DFT results

At the PBE level, LiMgMn2Te4 in I-42m shows a volume of 31 A^3/atom. When HgCl2 (Pnma) is measured, the volume is 27.37 Å³/atom (diffraction). At the r2SCAN+D4 level, HgCl2 in Pnma shows a volume of 27 A^3/atom. In the lab, WSe2 (P63/mmc) shows a volume of 20.26 Å³/atom (diffraction). At the PBE level, WSe2 in Pnma shows a volume of 25 A^3/atom. At the r2SCAN level, MnCoNi in P4/nmm shows a volume of 12 A^3/atom. As measured, LiI (Fm-3m) has a volume of 27.00 Å³/atom (diffraction). At the PBE level, LiI in Pnma shows a volume of 35 A^3/atom. According to r2SCAN, EuGe2 in P-3m1 has a volume of 24 A^3/atom. At the r2SCAN+U level, Li11Mn5SbO18 in Cc shows a volume of 9 A^3/atom. According to r2SCAN+U+rVV10, Pb2MnVO6 in Cm has a volume of 12 A^3/atom. At the r2SCAN level, Cs3CrF5 in P4/mbm shows a volume of 22 A^3/atom. According to r2SCAN, Ba2Al3Si in Pmm2 has a volume of 30 A^3/atom. According to r2SCAN, Tl2CO3 in C2/m has a volume of 18 A^3/atom. As measured, RbInSe2 (C2/c) has a volume of 32.77 Å³/atom (diffraction). According to r2SCANh, RbInSe2 in I-42d has a volume of 34 A^3/atom. At the r2SCANh level, LiAlS2 in R-3m shows a volume of 16 A^3/atom. At the PBEsol level, CdSb2O6 in P63/mcm shows a volume of 13 A^3/atom. At the r2SCAN+U level, KMnO2 in Pmc21 shows a volume of 14 A^3/atom. According to r2SCAN+U+rVV10, Cs2LiMn3Cl12 in C2/m has a volume of 27 A^3/atom.